Crystal & Space group & Case & Method & Result & measured \\
\hline
NaMoO$_3$ & R-3c & - & PBEsol & unit-cell edge length a 5.443 angstrom; c 13.35 angstrom; mass density 4.855 g/cm³; mean nearest-neighbour (NN) spacing 2.059 angstrom; minimum first-shell coordination distance d$_{min}$ of Mo 1.931 angstrom; longest Mo–neighbour distance in the first coordination sphere 1.931 angstrom & - \\
LiCaAlF$_6$ (LiCAF) & - & - & PBEsol & unit-cell edge length a 5.003 angstrom; c 9.634 angstrom; mass density 2.989 g/cm³; mean nearest-neighbour (NN) spacing 1.888 angstrom; minimum first-shell coordination distance d$_{min}$ of Li 2.003 angstrom; longest Li–neighbour distance in the first coordination sphere 2.003 angstrom & a = 5, c = 9.65 Å (single crystal), density 2.99 g/cm³ (trigonal, 300 K) \\
CoNi3Al4 & P4/mmm & at 3 GPa & PBEsol & unit-cell edge length a 2.831 angstrom; c 11.40 angstrom; mass density 6.232 g/cm³; mean nearest-neighbour (NN) spacing 2.453 angstrom; minimum first-shell coordination distance d$_{min}$ of Al 2.444 angstrom; longest Al–neighbour distance in the first coordination sphere 2.468 angstrom & - \\
LaScAl$_2$O$_6$ & I-42m & at 1.5 GPa & r2SCAN & unit-cell edge length a 5.214 angstrom; c 7.440 angstrom; mass density 5.482 g/cm³; mean nearest-neighbour (NN) spacing 1.972 angstrom; mean distance d$_{avg}$ of the 4 nearest atoms from the Sc site 2.175 angstrom & - \\
cubic CdTe & - & - & PBE & unit-cell edge length a 6.595 angstrom; mass density 5.557 g/cm³; mean nearest-neighbour (NN) spacing 2.856 angstrom & a = 6.48 Å (zincblende, 300 K), density 5.86 g/cm³ (300 K) \\
YMn6Ge6 & P6/mmm & - & PBE & unit-cell edge length a 5.189 angstrom; c 8.131 angstrom & a = 5.233, c = 8.153 Å \\
Ag$_2$LiScCl$_6$ & Fm-3m & at 4.5 GPa & r2SCAN & unit-cell edge length a 9.404 angstrom; mass density 3.837 g/cm³; mean nearest-neighbour (NN) spacing 2.518 angstrom; minimum first-shell coordination distance d$_{min}$ of Sc 2.396 angstrom; longest Sc–neighbour distance in the first coordination sphere 2.396 angstrom; volumetric change -9.435 % & - \\
α-LiAlO$_2$ & - & - & PBEsol & unit-cell edge length a 2.803 angstrom; c 14.19 angstrom; mass density 3.401 g/cm³; mean nearest-neighbour (NN) spacing 1.962 angstrom & a = 2.799, c = 14.18 Å, density 3.401 g/cm³ (α) \\